Compound; Symmetry; System; Method; Remark; Result; experiment
NiCo2Li3O6; C2/m, #12; -1.6% biaxial strain in the (001) plane; DFT (PBEsol); -; volume 7.9 Å³/atom; -
MgGeSe2; P4mm, #99; -; r2SCAN+rVV10; -; calculated smallest direct gap 0.763 eV; -
V3GeN; Cmcm, #63; at 5 GPa; DFT (PBEsol); -; calculated band gap 0.00 eV; -
wurtzite AlN; P63mc; +0.75% shear strain between [0001] and [1-100]; r2SCAN meta-GGA; -; calculated band gap 4.67 eV; unstrained AlN (P63mc): band gap 6.0 eV (direct)
SnSi5C6; Cm; +1.5% uniaxial strain along [001], other dimensions held; DFT (PBE); -; electron effective mass 0.40 m_e; -
ScLuSi2O7; C2, #5; at 2 GPa; HSE06 hybrid DFT; doubtful: the k-points may have missed a band edge, or a crossing of bands; calculated band gap 6.74 eV; -
MgZnNBr; R3m; at 0.5 GPa; RPBE+D3; doubtful; hole mass (harmonic mean over directions) 0.633 m_e; -
Cu3Ti4YO12; Im-3, #204; -; DFT (PBE); -; volume 10.4 Å³/atom; -
Sn2ZrPb3O9; P4mm, #99; -; rev-vdW-DF2; -; hole mass (harmonic mean over directions) 1.465 m_e; -
Ga2PAs; Cm; +2.4% biaxial strain in the (010) plane; DFT (PBEsol); -; "longest distance from P to its first shell of neighbours 2.423 Å; strain normal to the (010) plane -1.077 %"; -
Al2CuAg; P2/m, #10; -; DFT (PBE); -; "lattice constant a 4.628 Å; lattice constant b 2.899 Å; lattice constant c 4.926 Å; density 6.077 g/cm³; mean distance to the nearest neighbour 2.699 Å; β of the conventional cell 111.3 °"; -
Ge7Sn; Amm2, #38; -; MACE-MPA-0 (machine-learned potential); -; volume 24.8 Å³/atom; -
ZnTlGaO4; R3m; -; DFT (PBE); doubtful; hole mass (harmonic mean over directions) 0.523 m_e; -
YInN2; P4/mmm; -; DFT (PBEsol); -; "elastic constant C33 301.0 GPa; elastic constant C44 107.8 GPa"; -
NiCo3Si8; I4/mmm, #139; +2% biaxial strain in the (001) plane; DFT (PBE); -; "density of states within about 0.4 eV of the Fermi level 0.283 states/eV per atom; energy relative to the unstrained cell 6.686 meV/atom; mean in-plane stress, positive in tension 4.179 GPa"; -
AuInO; Cmme, #67; at 9 GPa; SCAN; -; density of states within about 0.4 eV of the Fermi level 0.142 states/eV per atom; -
KBaZrNbO6; F-43m; +0.8% biaxial strain in the (001) plane; SevenNet-0 (machine-learned potential); -; "energy relative to the unstrained cell 1.981 meV/atom; mean in-plane stress, positive in tension 2.707 GPa"; -
MoZrN2; P-3m1, #164; -; DFT (PBEsol); -; "density of states within about 0.2 eV of the Fermi level 0.326 states/eV per atom; mean Fermi velocity 3.616 10⁵ m/s"; -
HfTiPb2O6; Pmm2, #25; -2% biaxial strain in the (001) plane; DFT (PBE); doubtful; hole mass (harmonic mean over directions) 0.464 m_e; -
MnB2ZrO6; R-3, #148; -; DFT (PBEsol); -; magnetic moment 0.50 μB/atom; -
rock-salt InN; Fm-3m, #225; -; SCAN; -; volume 12.5 Å³/atom; InN (P63mc): volume 15.39 Å³/atom (diffraction)
Hg5Se2Te3; Cm, #8; -; r2SCAN meta-GGA; -; formation energy -0.21 eV/atom; -
InY3S3Se3; R3m, #160; on the lattice of Bi3InS3Se3; PBE+D3(BJ); -; calculated band gap 1.35 eV; -
CePbAl2O6; R32; -1.2% biaxial strain in the (0001) plane; HSE06 hybrid DFT; -; calculated band gap 1.23 eV; -